{"compound": "NbRu2Co", "space_group": "P4/mmm", "method": "PBE", "atomic volume [Å^3/atom]": 14.0}
{"compound": "GaBi2ScO6", "space_group": "R3", "system": "uniaxial [0001] strain of -1.5%", "method": "PBEsol", "atomic volume [Å^3/atom]": 12.6}
{"compound": "ZrBaO2Cl2", "space_group": "P4mm", "method": "PET-OMat-S (machine-learned potential)", "remark": "doubtful: it relaxed to a cell whose proportions differ from the given one's by over 8%", "atomic volume [Å^3/atom]": 21.0}
{"compound": "Ru4SiPd", "space_group": "P-6m2", "method": "PBE", "atomic volume [Å^3/atom]": 14.1}
{"compound": "SnZnMgO4", "space_group": "Imma", "system": "(001) plane strained biaxially by +0.8%", "method": "PBEsol", "atomic volume [Å^3/atom]": 11.5}
{"compound": "TaLaBa2O6", "space_group": "R-3", "method": "PBE", "atomic volume [Å^3/atom]": 16.5}
{"compound": "In5NP3As", "space_group": "Cc", "system": "Cc configuration, 42% heteroatomic pairs", "method": "PBE", "atomic volume [Å^3/atom]": 24.6}
{"compound": "CuS2", "space_group": "Pa-3", "measured": "volume 16.17 Å³/atom (diffraction)", "method": "PET-OMat-S (machine-learned potential)", "atomic volume [Å^3/atom]": 16.3}
{"compound": "cobalt triantimonide skutterudite", "measured": "volume 23.05 Å³/atom (diffraction)", "method": "r²SCAN", "atomic volume [Å^3/atom]": 23.2}
{"compound": "Pd3Co5", "space_group": "P-6m2", "system": "uniaxial [0001] strain of +0.5%", "method": "PBE", "atomic volume [Å^3/atom]": 12.8}
{"compound": "NiIrRu2", "space_group": "P3m1", "method": "PBE", "atomic volume [Å^3/atom]": 13.4}
{"compound": "AgCu2Al", "space_group": "F-43m", "method": "rev-vdW-DF2", "atomic volume [Å^3/atom]": 14.2}